Simulation summary

NiS in Fm3̄m, No. 225; DFT (PBEsol); volume: 12.6 Å³ per atom [lab value: NiS (R3m): volume 13.96 Å³/atom (diffraction)]
ZnRhSr₂ in Amm2, No. 38; SCAN; density of states within about 0.2 eV of the Fermi level: 0.475 states/eV per atom; mean Fermi velocity: 4.504 10⁵ m/s